Calculated properties

The (110) surface of Ca2V2O7 (space group C2/m) (5.6 Å film) was studied in PBEsol+U, where its theoretical minimum direct band gap equals 3.510 eV. Experiment gives bulk Ca2V2O7 (P-1) a band gap of 2.67 eV (powder, UV-visible absorption edge).

Within HSE06, SrIn₂I₄ (space group C2/m, no. 12) is found to have a theoretical minimum direct band gap of 3.238 eV.

Within HSE06, Mg₂CdS₂Se(100) (space group Cmc2₁, no. 36) (slab thickness = 18.5 Å) is found to have a theoretical minimum direct band gap of 3.497 eV.

Within mBEEF, Rb₂AuCl (space group R3̄m, no. 166) is found to have a theoretical minimum direct band gap of 3.460 eV.

alpha-uranic oxide (space group P3̄m1, no. 164) was studied in N12-SX, where its theoretical minimum direct band gap equals 3.957 eV. Experimentally, UO3 (P21) has a band gap of 2.17 eV (experimental value quoted from Idriss).

Within TM, RbO₄I(100) (space group I4₁/a, no. 88) (slab thickness = 9.0 Å) is found to have a theoretical minimum direct band gap of 2.569 eV.

Sn₃Ge₂Si (space group I4̄m2, no. 119) was studied in HSEsol, where its theoretical minimum direct band gap equals 0.254 eV.

The (110) face of anatase (titanium(IV) oxide) (slab thickness = 5.3 Å) was studied in HSE06, where its theoretical minimum direct band gap equals 4.416 eV. Experiment gives bulk TiO2 (anatase, I41/amd) a smallest direct gap of 3.5 eV.